Calculated properties

compound  symmetry  measured  method  calculated band gap [eV]
caesium auride  #225  CsAu (CsCl type, Pm-3m): optical gap = 2.6 eV (298 K)  DFT-HSE06  2.6
YCaNaSe3  #44  -  DD-r2SCANH with spin-orbit coupling  3.0
BaCu3InS4  Ama2  band gap = 2.02 eV (UV-vis diffuse reflectance)  DFT-HSE06  2.0
SnAu2K2S4  #2  band gap = 2.78 eV  DFT-HSE06  2.7
RbTeO3  R3m  -  DD-r2SCANH with spin-orbit coupling  0.8
NiY  #63  -  DFT-r2SCAN  0.0
NbCeSrKO6  #216  -  DFT-HSE06  4.1
Mo3W3Cs4O20  #5  -  DFT-r2SCAN  3.9